[PBE+D3] B1 AlN, uniaxially strained by +1% along [111]: cell volume per atom = 8.4 Å^3/atom; vs experiment: unstrained AlN (P63mc): volume = 10.43 Å³/atom (diffraction)
[PBE] GaLiS₂ (P3̄m1), -1.5% equibiaxial strain in (0001): cell volume per atom = 16.4 Å^3/atom; vs experiment: unstrained GaLiS2 (Pna21): volume = 19.90 Å³/atom (diffraction)
[RPBE] CuO, sheet: mean density of states in a window of roughly ±0.4 eV centred on EF = 0.492 states/eV per atom
[MACE-MPA-0 (machine-learned potential)] In2ZnSnO4 (P-3m1) (remark: doubtful: it relaxed to a cell whose proportions differ from the given one's by over 8%): C44 = 2.63 GPa, Poisson's ratio νH in the Hill approximation = 0.323
[PBE+D3] Bi2Te (P-3m1), +0.75% biaxial strain in the (0001) plane: ΔE vs. the undeformed cell = 0.310 meV atom⁻¹, mean in-plane stress (negative in compression) = 0.269 GPa
[vdW-DF-cx] ZnNSe₃ (C2/m) (remark: doubtful: it includes the strain energy of another functional's geometry): ΔHf = 0.24 eV/atom
[r2SCAN] Al₂CuRu (Cmme), uniaxially strained by -1.2% along [100]: mean density of states in a window of roughly ±0.2 eV centred on EF = 0.438 states/eV per atom, ΔE vs. the undeformed cell = 1.962 meV atom⁻¹, uniaxial normal stress (compression negative) = -4.172 GPa
[TPSS] Hf₃Se₅S, sheet: ionization potential (IP) = 5.76 eV